DFT results

At the GGA-PBE level, the (11-20) face of ordered GaAs0.4Sb0.6 (R3m) (film thickness 8.4 Å) shows a VBM depth below vacuum of 4.65 eV.
According to GGA-PBE, Ge7C (P-43m) has a HV (empirical estimate) of 7.258 GPa, a polycrystalline longitudinal sound velocity of 5.090 km s⁻¹, a speed of sound (shear waves, polycrystal) of 3.025 km s⁻¹ and a θD from the mean sound velocity of 364.0 K.
In the lab, Bi2Te3 (R-3m) shows an electron affinity of 5.2 eV. At the DFT-LDA level, a freestanding sheet of Bi2Te3 (R-3m) (2-layer-thick film) shows a conduction band minimum below the vacuum level of 4.68 eV.
At the revPBE level, the (100) face of Sr2LaTaAs4 (C2/m) (film thickness 14.3 Å) (remark: doubtful: it includes the strain energy of another functional's geometry) shows a specific surface energy of 0.99 J/m^2.
At the HSE level, the neutral point defect H_i in ordered In0.5Al0.5N (P3m1) (simulation box of 36 atoms) (remark: doubtful) shows a total magnetization of the cell of 0.500 μB and a largest local spin magnetic moment μ_spin of 0.099 μB.
According to PBE+D3(BJ), a freestanding sheet of AsSbSe2Te (R3m) (1L) has a mean nearest-neighbor separation of 2.772 Å, a vertical height h between the lowest and highest atoms of 6.970 Å and a cell length a of 3.955 Å.
As measured, MoSi2 (I4/mmm) has a work function of 4.73 eV. At the HSE level, the (0001) surface of beta-MoSi2 (P6222) (8.8 Å film) shows a work function of 4.29 eV.
Experimentally, MoO3 (orthorhombic alpha-MoO3, Pnma) has a smallest direct gap of 3.2 eV (nanostructure, diffuse reflectance spectroscopy). At the HSE06@PBE level, a freestanding sheet of molybdite (MoO3) (1L) shows a calculated minimum direct band gap of 4.150 eV.
According to GGA-PBEsol, the (001) face of orthorhombic Co2Si (film thickness 3.5 Å) has a net magnetization of 0.64 μ_B/atom.
Measurements on bulk Al2O3 (phase not stated) find a band gap of 9.2 eV. At the DFT-LDA level, the (100) face of Al2O3 (Pbcn) (film thickness 10.6 Å) shows a calculated bandgap energy of 3.95 eV.
At the rSCAN level, the (010) face of Sr3P4 (Fdd2) (film thickness 4.3 Å) shows a calculated minimum direct band gap of 1.575 eV.
At the rev-vdW-DF2 level, a sheet of brucite MgH2O2 (P-3m1) (3 layers) shows a VBM depth below vacuum of 4.59 eV.
At the rev-vdW-DF2 level, BaAg2TiS4 (I222) shows a calculated minimum direct band gap of 0.349 eV.
According to PET-OMat-S+D3(BJ) (machine-learned potential), the neutral point defect W_i in WSe2 (P63/mmc) (-3% biaxial (0001) strain, 24-atom supercell, Se-rich conditions) has a formation energy of 5.93 eV.
According to GGA-PBE, the (001) face of In2B (Pnnm) (film thickness 9.5 Å) has a calculated bandgap energy of 0.00 eV.
Experimentally, SrSnO3 (Pnma) has an ionisation energy of 8.024 eV (film, 11 nm, in situ UPS). According to GGA-PBE, the (100) face of orthorhombic SrSnO3 (Pnma) (film thickness 5.8 Å) has a VBM depth below vacuum of 5.13 eV.
According to DFT-LDA, CaCu2Si2 (I4/mmm) has a D(E) averaged from about 0.2 eV below to about 0.2 eV above EF of 0.306 states/eV per atom.
According to r²SCAN, ordered CrMo0.25W0.75N2 (P-3m1) (remark: doubtful) has a D(E) averaged from about 0.4 eV below to about 0.4 eV above EF of 0.630 states/eV per atom.
At the PET-OMAD-S+D3(BJ) (machine-learned potential) level, Al4P2AsSb (Cm) shows a bulk modulus B of 73 GPa.
At the GGA-PBEsol level, CuCr2S4 (Fd-3m) shows a D(E) averaged from about 0.4 eV below to about 0.4 eV above EF of 0.403 states/eV per atom, a spin polarization P close to the Fermi level of 79.70 % and a largest local spin magnetic moment μ_spin of 2.627 μB.
At the GGA-PBE level, Se substituting for P in MgHfP2 (R-3m) (1 in 14) (remark: doubtful: it includes the strain energy of another functional's geometry) shows a ΔE_sub of -0.75 eV.
At the r²SCAN level, the (010) face of In2O3 (Pbcn) (film thickness 8.3 Å) shows a mean nearest-neighbor separation of 2.102 Å, a film thickness (nucleus to nucleus) of 7.702 Å and a shortest nearest-neighbor distance of 2.012 Å.
At the PET-OMat-S (machine-learned potential) level, a freestanding sheet of NbSe2 (P63/mmc) (1L) (remark: doubtful: it includes the strain energy of another functional's geometry) shows a formation energy from the elements of -0.84 eV atom⁻¹.
According to BLYP+D3, the (11-20) face of ordered ZnS0.5Se0.5 (P3m1) (film thickness 5.8 Å) has a VBM depth below vacuum of 5.75 eV.